{"formula": "MnClF", "sg": "Pmmn", "xc": "r2SCAN+rVV10", "total magnetic moment per atom [μB/atom]": 0.00}
{"formula": "Hf6Ta3Sn4C6", "sg": "P-3m1, no. 164", "xc": "r2SCAN", "E_f [eV atom⁻¹]": -0.74}
{"formula": "Ca3HfP2Se2 (01-18) surface", "sg": "R-3m, no. 166", "case": "slab: large", "xc": "the study of adsorption in HSE06+D4 (starting from r2SCAN+rVV10's structures)", "adsorption energy E_ads of CO calculated using HSE06 with the D4 dispersion correction [eV]": -0.85}
{"formula": "BiSb3S6", "sg": "P21/m, no. 11", "xc": "r2SCAN+rVV10", "static dielectric constant for point-charge screening": 89.5}
{"formula": "Ca2NdN2Cl", "sg": "P-3m1, no. 164", "xc": "vdW-DF-cx", "density [g/cm3]": 4.43, "E_compound − E_competing phases [meV atom⁻¹]": 11}
{"formula": "RaRh2P4 (321) surface", "sg": "I4/mmm, no. 139", "xc": "r2SCAN", "E_vac − EF [eV]": 3.70}
{"formula": "BaSrSmGaS5", "sg": "Ima2, no. 46", "xc": "r2SCAN", "E_f [eV atom⁻¹]": -2.01}
{"formula": "Tl2GaAlTe4", "sg": "I-42m, no. 121", "xc": "HSE06", "theoretical minimum direct band gap [eV]": 0.97, "theoretical band gap with SOC [eV]": 0.77}
{"formula": "PbLu3Bi8Sc4Te24", "sg": "R3m, no. 160", "xc": "r2SCAN+rVV10", "density [g/cm3]": 7.04, "cohesion energy [eV atom⁻¹]": 3.62, "electronic DOS g(EF) [per eV per atom]": 0.243}
{"formula": "Mg3Ga10Sn3P16", "sg": "P-43n, no. 218", "xc": "r2SCAN", "E_f [eV atom⁻¹]": -0.46}
{"formula": "Y3ZrTiPt3", "sg": "P-31m, no. 162", "xc": "r2SCAN", "K0 [GPa]": 97}
{"formula": "IrBi2 (010) surface", "sg": "P21/c, no. 14", "xc": "r2SCAN", "E_vac − EF [eV]": 4.33}
{"formula": "alpha-gallium oxide hydroxide", "sg": "Pnma, no. 62", "measured": "GaO(OH) (Pnma): band gap = 4.9 eV (nanostructure, UV-vis absorption)", "xc": "HSE06", "theoretical bandgap energy [eV]": 5.56}
{"formula": "Cu8Cd7PdAl8S24", "sg": "P1, no. 1", "xc": "r2SCANh", "total magnetic moment per atom [μB/atom]": 0.04}
{"formula": "NdCu2Si2", "sg": "I4/mmm", "case": "(103) surface", "xc": "r2SCAN", "E_vac − EF [eV]": 4.01}
{"formula": "gallium(III) arsenate", "sg": "C2221, no. 20", "xc": "r2SCAN+rVV10", "total magnetic moment per atom [μB/atom]": 0.00}
{"formula": "BaCoO2", "sg": "P3121, no. 152", "xc": "r2SCAN+U", "maximum local moment m_max [μB]": 2.38, "saturation magnetic polarisation Js [T]": 0.00, "FM stabilisation energy against the most favourable competing order [meV per magnetic atom]": -74}
{"formula": "LiF2", "sg": "Pnnm, no. 58", "xc": "r2SCAN+rVV10", "cell volume per atom [Å3/atom]": 9.4}
{"formula": "La2GaN3 (010) surface", "sg": "C2/c, no. 15", "xc": "DD-RSH-CAM, as a correction to r2SCAN+rVV10", "remark": "about 1.5 eV more on a face of like energy", "E_vac − E_VBM (DD-RSH-CAM) [eV]": 2.84, "EA (DD-RSH-CAM) [eV]": 0.10}
{"formula": "GdV3O6", "sg": "C2/m, no. 12", "case": "He_i defect", "xc": "r2SCAN", "binding energy of a single interstitial He atom [eV]": -0.47, "V(host + one He atom) − V(host) [Å3]": 2.2, "ΔM_tot of the cell on adding one He atom [μB]": 0.00}
{"formula": "Li4Ba6Mg2NF17", "sg": "P4/mmm, no. 123", "xc": "r2SCAN", "K0 [GPa]": 82}
{"formula": "AgSe (10-11) surface", "sg": "P63mc, no. 186", "xc": "r2SCAN", "specific surface energy [J/m2]": 0.10}
{"formula": "CoCuGe2", "sg": "P21", "xc": "r2SCAN", "total magnetic moment per atom [μB/atom]": 0.00}
{"formula": "rhombohedral tetraaluminium tricarbide", "sg": "R-3m, no. 166", "xc": "G₀W₀@r2SCAN", "theoretical G0W0+SOC direct band gap [eV]": 3.11, "theoretical G0W0+SOC direct–fundamental gap difference [eV]": 0.71}
{"formula": "Sn2Ge9Si2", "sg": "P2221, no. 17", "xc": "HSEsol", "total magnetic moment per atom [μB/atom]": 0.00}
{"formula": "Ti2TcAl", "sg": "Pmma, no. 51", "xc": "r2SCAN", "E_f [eV atom⁻¹]": -0.57}
{"formula": "K2SeS4", "sg": "C2, no. 5", "xc": "HSE06+D3", "cell volume per atom [Å3/atom]": 29.7}
{"formula": "CsLaTe2", "sg": "C2/m, no. 12", "xc": "r2SCAN+rVV10", "K0 [GPa]": 27}
{"formula": "Mg4NiRh6As6", "sg": "Im-3m, no. 229", "xc": "r2SCAN", "E_f [eV atom⁻¹]": -0.64}
{"formula": "In14WN16", "sg": "Pmn21", "xc": "r2SCAN", "cell volume per atom [Å3/atom]": 15.8}
{"formula": "MnCoPdSn", "sg": "F-43m", "xc": "r2SCAN", "K0 [GPa]": 143}
{"formula": "B2CS", "sg": "Pmc21", "xc": "r2SCAN", "K0 [GPa]": 216}